According to LDA, the (11-20) surface of wurtzite InN in P63mc (3.5 Å film) has a theoretical band gap of 0.99 eV. Measurements on bulk InN (P63mc) find a band gap of 0.7 eV (photoluminescence).
According to LDA, BCa3N3 in #123 has a theoretical band gap of 0.44 eV.
At the HSE06@PBE level, a 2D slab of ordered In0.5Ga0.5S in #160 (4 ML) shows a theoretical band gap of 1.67 eV.
At the optB88-vdW level, ordered Cs0.25K0.75F in #221 shows a theoretical band gap of 5.08 eV.
At the r2SCAN level, AlH3 in #227 shows a theoretical band gap of 3.82 eV. In experiments on AlH3 (R-3c), the optical gap is 3.72 eV (powder, UV-vis diffuse reflectance absorption edge).
At the HSE06 level, the (001) surface of anatase HfO2 in I41/amd (13.2 Å film) shows a theoretical band gap of 5.04 eV. Experimentally, bulk HfO2 (phase not stated) has a band gap of 5.8 eV (approximate value).
According to PBE+D3(BJ), a 2D slab of Pt2Se6Sn in #12 (2 ML) has a theoretical band gap of 0.45 eV.
According to MS2, a (001) slab of MoSi6W2 in #21 (thickness t = 6.6 Å) has a theoretical band gap of 0.00 eV.
According to PBE+D3(BJ), NbSTe in #160 has a theoretical band gap of 0.00 eV.
According to HSE06@PBE, a 2D slab of Hf2S6Zr in #162 (4 ML) has a theoretical band gap of 1.93 eV.
At the HSEsol level, BiSb3Se3Te3 in #8 shows a theoretical band gap of 0.25 eV.
At the r²SCAN+rVV10 level, a (100) slab of AgAu2Pt3 in #5 (thickness t = 9.3 Å) shows a theoretical band gap of 0.00 eV.